DFT results

HSE06@PBE run on GeSi3 in P3m1, neutral Ge-on-Si antisite (site 6 of 9), 36-atom cell finished: computed widest gap near the Fermi level = 0.730 eV, computed gap between filled and empty levels = 0.730 eV
HSE06@PBE run on O₂Si in P1̄, neutral Oᵢ center, 36-atom simulation cell finished: computed widest gap near the Fermi level = 6.922 eV, computed gap between filled and empty levels = 6.922 eV; vs experiment: undoped O2Si (amorphous, fused silica): band gap = 8.9 eV
HSE run on ordered GaSe₀.₂₅S₀.₇₅ in P3m1 finished: computed widest gap near the Fermi level = 2.194 eV, computed gap between filled and empty levels = 2.194 eV
WC run on indium gallium aluminum nitride InGaAl₂N₄ in P4̄2m, neutral Nᵢ center, 32-atom simulation cell finished: computed widest gap near the Fermi level = 0.675 eV, computed gap between filled and empty levels = 0.675 eV
HSE run on Cu2Ga2SSe3 in C2, neutral Se vacancy (site 1 of 2), 32-atom cell finished: computed widest gap near the Fermi level = 1.528 eV, computed gap between filled and empty levels = 1.528 eV; vs experiment: undoped CuGaS0.5Se1.5 (alloy, I-42d): band gap = 1.87 eV (experimental value quoted from Samanta)
HSE run on ordered Ga₀.₅Al₀.₅N in P3m1 finished: computed widest gap near the Fermi level = 4.132 eV, computed gap between filled and empty levels = 4.132 eV
B3LYP run on willemite-II N₄Si₃, In(Si) center, 1-in-12 replacement (remark: doubtful: the k-mesh, or the interpolation on it, may be too coarse) finished: computed widest gap near the Fermi level = 4.919 eV, net spin moment of the cell = 0.250 μB, largest spin moment on one atom = 0.025 μB; vs experiment: undoped N4Si3 (amorphous): band gap = 5.0 eV (stoichiometric)
GGA-PBEsol run on AgCaO₄P in Cmcm finished: computed widest gap near the Fermi level = 1.891 eV, computed gap between filled and empty levels = 1.891 eV
PBE+D3 run on ordered Na₀.₂₅Li₁.₇₅O in P4̄3m finished: computed widest gap near the Fermi level = 4.386 eV, computed gap between filled and empty levels = 4.386 eV
HSE06@PBE run on In5Ga3N8 in P-4, neutral Ga-on-In antisite (site 1 of 4), 32-atom cell finished: computed widest gap near the Fermi level = 1.028 eV, computed gap between filled and empty levels = 1.028 eV
GGA-PBEsol run on manganese sulfide MnS in R3̄m, Sb(S) center, 1-in-14 replacement finished: computed widest gap near the Fermi level = 0.441 eV, computed gap between filled and empty levels = 0.000 eV
vdW-DF-C09 run on GeMg₂O₆Ti in R3, Cu(Mg) center (site 1 of 2), 1-in-8 replacement finished: computed widest gap near the Fermi level = 1.892 eV, computed gap between filled and empty levels = 0.000 eV
r²SCAN run on ordered Cd₀.₅Zn₀.₅Te in R3m, I(Te) center (next to 1 Cd and 3 Zn), 25% I substitution finished: computed widest gap near the Fermi level = 0.812 eV, computed gap between filled and empty levels = 0.000 eV
r²SCAN run on YSc4Al2N7 in Cm, neutral Sc vacancy (site 4 of 4), 42-atom cell (remark: doubtful: the moment doesn't fit the electron count, so bands are partly filled on this k-mesh) finished: computed widest gap near the Fermi level = 1.260 eV, computed gap between filled and empty levels = 0.000 eV
HSE06@PBE run on orthorhombic BF₄Na, neutral V(F) center (site 2 of 2), 36-atom simulation cell finished: computed widest gap near the Fermi level = 6.046 eV, computed gap between filled and empty levels = 3.234 eV, net spin moment of the cell = 1 μB, largest spin moment on one atom = 0.136 μB
GGA-PBE run on MoS₂Te₂W in P3m1, P(Te) center (next to 3 W), 1-in-8 replacement (remark: doubtful: the k-mesh, or the interpolation on it, may be too coarse) finished: computed widest gap near the Fermi level = 0.286 eV
PBE+D3 run on ordered Ge₀.₅Si₀.₅O₂ in C2 finished: computed widest gap near the Fermi level = 3.712 eV, computed gap between filled and empty levels = 3.712 eV
optB88-vdW run on Hf₃S₉SeZr₂ in Cm, As(S) center (site 4 of 9), 1-in-18 replacement finished: computed widest gap near the Fermi level = 0.346 eV, computed gap between filled and empty levels = 0.000 eV
PBE+D3(BJ) run on gallium aluminum nitride Ga₂AlN₃ in R3, Ge(Ga) center (site 2 of 2), 1-in-16 replacement finished: computed widest gap near the Fermi level = 2.340 eV, computed gap between filled and empty levels = 0.000 eV; vs experiment: Ga2AlN3 (alloy, P63mc): band gap = 4.09 eV (film, photoluminescence peak)
HSEsol run on gallium aluminum phosphide Ga₂AlP₃ in P3m1 finished: computed widest gap near the Fermi level = 2.175 eV, computed gap between filled and empty levels = 2.175 eV
HSEsol run on yttrium protactinium oxide YPaO₄ in I4₁/amd finished: computed widest gap near the Fermi level = 4.672 eV, computed gap between filled and empty levels = 4.672 eV
DFT-LDA run on SSeSnZn in R3m finished: computed widest gap near the Fermi level = 0.773 eV, computed gap between filled and empty levels = 0.773 eV
HSE03 run on lead tin carbide PbSn₂C₃ in P3m1, Al(Sn) center (site 2 of 2), 1-in-8 replacement finished: computed widest gap near the Fermi level = 0.778 eV, computed gap between filled and empty levels = 0.000 eV
HSE run on ordered Ge₀.₂₅Si₀.₇₅O₂ in Cmmm, Sb(Si) center (site 1 of 2), 1-in-6 replacement finished: computed widest gap near the Fermi level = 3.093 eV, computed gap between filled and empty levels = 0.000 eV